Computed values

Al₅Ir₂Nb (I4/mmm, no. 139), on the lattice of NbNi2Al5 | LDA | DOS near EF (about ±0.2 eV) 0.119 states/eV per atom
PtRu₂W (Amm2, no. 38) | PBEsol | volume per atom 14.3 Å3/atom
Ag₂Co₃Cu₂ (Cm, no. 8) | MACE-MPA-0 (machine-learned potential) | bulk modulus 127 GPa
C₄H₁₂CuN₂O₆ (C2/c, no. 15) | rVV10 | a 13.92 angstrom | unit-cell parameter b 5.512 angstrom | unit-cell edge length c 11.46 angstrom | calculated density 2.014 g/cm³ | ⟨dNN⟩ 1.139 angstrom | lattice angle β of the conventional cell 111.6 deg
Al₃As₇Ga₄ (R3, no. 146) | PET-MAD-S 1.6 (machine-learned potential) | lowest optical-branch frequency at the BZ center (negative for an imaginary mode) 86.69 cm^-1
CaC4O4 (I41/amd) | CHGNet 0.3.0 (machine-learned potential) | volume per atom 13.8 Å3/atom
Ag₂CdGeSSe₃ (Cm, no. 8) | mTASK | calculated energy band gap 1.19 eV
Ni₄Si₃Sr₂ (I-4m2, no. 119) | PBEsol+DMFT | calculated energy band gap 0.00 eV
Ba₇Li₂O₄₀P₁₂Pb₂ (P-1, no. 2) | HSE06 | formation energy per atom -2.64 eV per atom
AgInSb (R3m, no. 160) | r2SCAN | volume per atom 23.9 Å3/atom
Ni₄O₄STe₃ (I4mm, no. 107), spins ferromagnetic | PBEsol | calculated energy band gap 0.00 eV
tetragonal NbO₄Y (I4₁/a, no. 88), at 3 GPa | PBEsol | volume per atom 11.9 Å3/atom [experiment: NbO4Y (C2/c) at ambient pressure: volume 12.22 Å³/atom (diffraction)]
MoNbTe₄ (Amm2, no. 38) | HSE06 | DOS near EF (about ±0.2 eV) 0.379 states/eV per atom
Li₃PSe₄ (Pmn2₁, no. 31), -2.4% biaxial strain in the (010) plane | r2SCAN | strain-induced change in total energy 3.497 meV atom⁻¹ | average in-plane stress (σxx + σyy)/2 (tensile > 0) -1.006 GPa
Al₃Au₃ScZr₂ (Amm2, no. 38), +2% biaxial strain in the (001) plane | r2SCAN | longest Zr–neighbour distance in the first coordination sphere 3.575 angstrom | (001) out-of-plane strain -1.854 %
ordered Ga₀.₅Al₀.₅P (P3m1, no. 156), -1% biaxial strain in the (0001) plane | GFN1-xTB (tight binding) | volume per atom 21.6 Å3/atom
Cl₈KNa₂Pb₂ (P-1, no. 2) | PBEsol (remark: doubtful: the average over energy may be far from the value at the Fermi level itself, and can even change the other way) | DOS near EF (about ±0.4 eV) 0.306 states/eV per atom
As₃RbZn₄ (P4/mmm, no. 123) | MACE-MPA-0 (machine-learned potential) | formation energy per atom -0.30 eV per atom
CoN (P-6m2, no. 187) | r2SCAN | calculated density 7.660 g/cm³ | ⟨dNN⟩ 2.003 angstrom | a 2.678 angstrom | unit-cell edge length c 2.547 angstrom | minimum distance from Co to any other atom 2.003 angstrom
GaLuO₃ (R3m, no. 160) | PBEsol | static dielectric constant κ 51.5
VCu2 (Cmcm) | MACE-MPA-0 (machine-learned potential) | volume per atom 12.5 Å3/atom
CdCsSe₃Y (Cmcm, no. 63) | PBEsol | calculated density 5.173 g/cm³ | ⟨dNN⟩ 2.812 angstrom | a 4.217 angstrom | unit-cell parameter b 15.85 angstrom | unit-cell edge length c 10.97 angstrom | mean distance between the yttrium site and the 6 closest atoms 2.892 angstrom [experiment: density 5.114 g/cm³ (orthorhombic, 153 K, calculated from X-ray cell), a = 4.239, b = 15.819, c = 11.064 Å (153 K, diffraction, on the paper's own axes)]
Cu₃S₃TaTe (R3m, no. 160), +2% uniaxial strain along [1-100], other dimensions held | HSE06 | calculated minimum direct band gap 3.128 eV | mh* (harmonic average over directions) 0.627 mₑ | strain-induced change in total energy 1.208 meV atom⁻¹ | uniaxial normal stress (compression negative) 1.229 GPa
PtAg3 (Pm-3m), +1.2% shear strain between [001] and [110] | optB86b-vdW | DOS near EF (about ±0.2 eV) 0.281 states/eV per atom | mean magnitude of the group velocity on the Fermi surface 8.558 10⁵ m/s | strain-induced change in total energy 0.368 meV atom⁻¹ | τ 0.659 GPa